Formula & Symmetry & System & experimental value & Method & Volume [Å³/atom] \\
\hline
ReSSe & F-43m & - & - & PBEsol & 18.5 \\
PdNiIn2Bi & #156 & - & - & PBEsol & 20.2 \\
Co2Cu3Pd3 & Pmmn & 2 + 2 superlattice & - & r2SCAN & 12.9 \\
TaN & P-62m & - & volume 11.34 Å³/atom (diffraction) & r2SCAN & 11.4 \\
Sc2TaNbN4 & #160 & superlattice period 1 + 1 & - & r2SCAN & 10.9 \\
WPd4 & #87 & - & - & BEEF-vdW & 15.4 \\
RuBi & #62 & - & - & SevenNet-0 (machine-learned potential) & 20.5 \\
MgPd3 & Pmmn & - & - & PBEsol & 15.0 \\
Pd2Pt2NiCu3 & #123 & superlattice period 2 + 2 & - & PBEsol & 13.0 \\
BaSr3In4P4 & I4mm & - & - & HISS & 30.2 \\
BaSr2SnO & P4/mmm & - & - & r2SCAN & 29.2 \\
V3Mo3RhGa & #146 & superlattice period 1 + 1 & - & r2SCAN & 14.3 \\